Calculated properties

Q: What does r2SCAN meta-GGA give for CaPtC₂N₂ (C2/m, monoclinic)?
A: The V/N is 17 Å3/atom.

Q: What does r2SCAN meta-GGA give for PdRb₃H₃ (P4/mmm, tetragonal)?
A: The V/N is 25 Å3/atom.

Task: estimate the r²SCAN+rVV10 result for La₂SbI₂ (P3̄m1, trigonal).
Answer: V/N 39 Å3/atom

Q: What does r2SCAN meta-GGA give for Hf₂CaBaO₆ (I4̄2m, tetragonal)?
A: The V/N is 14 Å3/atom.

Task: estimate the r²SCAN+D4 result for CuBiS₂ (Pnma, orthorhombic).
Answer: V/N 22 Å3/atom
As measured, it has a volume of 21.81 Å³/atom (diffraction).

Task: estimate the rev-vdW-DF2 result for demicheleite-(I) (BiSI) (Pnma, orthorhombic).
Answer: V/N 31 Å3/atom
In experiments on BiSI (Pnma), the volume is 29.62 Å³/atom (diffraction).

Q: What does r²SCAN+U give for UNi₄O₈ (C2/m, monoclinic)?
A: The V/N is 12 Å3/atom.

Q: What does r²SCAN+U give for TcNiF₆ (I4/m, tetragonal)?
A: The V/N is 14 Å3/atom.

Q: What does r2SCAN meta-GGA give for Tc₂SrAs₂ (I4/mmm, tetragonal)?
A: The V/N is 21 Å3/atom.

Task: estimate the r2SCAN meta-GGA result for Cr₂WSi₆ (Fmmm, orthorhombic).
Answer: V/N 12 Å3/atom

Task: estimate the GGA-PBE result for Al₂KI₇ (I4₁, tetragonal) (no spin).
Answer: V/N 88 Å3/atom

Task: estimate the r²SCAN+rVV10 result for HgBa₂As₂ (I4/mmm, tetragonal).
Answer: V/N 37 Å3/atom

Q: What does r2SCAN meta-GGA give for IrIn4 (Im-3m)?
A: The V/N is 24 Å3/atom.

Task: estimate the HSE06 hybrid DFT result for LuLa₃O₄Br₄ (P4mm, tetragonal).
Answer: V/N 23 Å3/atom

Task: estimate the r²SCAN0 result for CaHfF6 (Fm-3m).
Answer: V/N 19 Å3/atom

Task: estimate the r2SCAN meta-GGA result for AlGaGd (Pnma, orthorhombic).
Answer: V/N 21 Å3/atom

Q: What does r²SCAN+rVV10 give for Sr2BeP2 (P21/c)?
A: The V/N is 23 Å3/atom.

Q: What does r²SCAN+rVV10 give for Pt₂Cs₄O (C2/m, monoclinic)?
A: The V/N is 28 Å3/atom.

Q: What does r2SCAN meta-GGA give for Fe₄Mn₂GeSi (R3̄m, rhombohedral)?
A: The V/N is 12 Å3/atom.

Task: estimate the r²SCAN+U result for Mn₂BaF₆ (C2/m, monoclinic).
Answer: V/N 17 Å3/atom

Task: estimate the r2SCAN meta-GGA result for InYb₃F (Pm3̄m, cubic).
Answer: V/N 23 Å3/atom

Task: estimate the r²SCAN+rVV10 result for Tl3Be2F7 (R3m) (no spin).
Answer: V/N 16 Å3/atom

Task: estimate the r2SCAN meta-GGA result for BeLiH₃ (P1̄, triclinic).
Answer: V/N 9 Å3/atom
In the lab, BeLiH3 (Pnma) shows a volume of 6.30 Å³/atom (diffraction).

Q: What does r2SCAN meta-GGA give for Nb₅Ba₂O₉ (P4/mmm, tetragonal)?
A: The V/N is 13 Å3/atom.
In the lab, it shows a volume of 13.29 Å³/atom (diffraction).